## monoclinic GeSi₅ in P2/c
HSE06 hybrid DFT results
computed E_gap: 1.08 eV

## trigonal HfW₄Se₁₀ in P-3m1
HSE06 hybrid DFT results
computed E_gap: 0.00 eV

## gamma''-iron mononitride
HSE06 hybrid DFT results
computed E_gap: 0.00 eV

## tetragonal NpPd₂Si₂ in I4/mmm, +2.4% biaxial strain in the (110) plane
PBEsol+SOC results
remark: not the ground state
computed E_gap: 0.00 eV

## HfSe3 in P21/m, +1.5% uniaxial strain along [010]
HSE06+D3 results
computed E_gap: 1.10 eV
expt.: unstrained HfSe3 (P21/m): band gap 1.02 eV

## tetragonal Fe₃GaIn₂ in P4/mmm
PBEsol+DMFT results
computed E_gap: 0.00 eV

## Co4AsP3O4 in Cm
GW (G0W0@HSE06) results
computed E_gap: 2.41 eV

## tetragonal HoSb₂O₄Cl in P4/mmm
TASK results
computed E_gap: 1.43 eV

## V2NbSe4Te2 in P-6m2
r²SCAN+rVV10 results
computed E_gap: 0.00 eV

## trigonal ordered HgS₀.₁₂₅Se₀.₈₇₅ in P3m1
mBEEF results
computed E_gap: 0.00 eV

## tetragonal CSe₂ (carbon diselenide) in P4₂/mnm, at 4 GPa, started as P42/mnm
DFT-LDA results
computed E_gap: 1.07 eV

## orthorhombic Sn₃Pb₃C₄Ge₂ in Pmm2, -3% uniaxial strain along [100], other dimensions held
WC results
computed E_gap: 0.00 eV

## Au2Pb5 in R-3m, at 1 GPa
HISS+SOC results
computed E_gap: 0.00 eV

## NaSeO4 in P-1
DFT (PBEsol) results
computed E_gap: 2.99 eV

## rhombohedral Ag₈In₃Au in R3m
DFT (PBEsol) results
computed E_gap: 0.00 eV

## monoclinic HfWV₂C₄ in C2/m
BEEF-vdW results
computed E_gap: 0.00 eV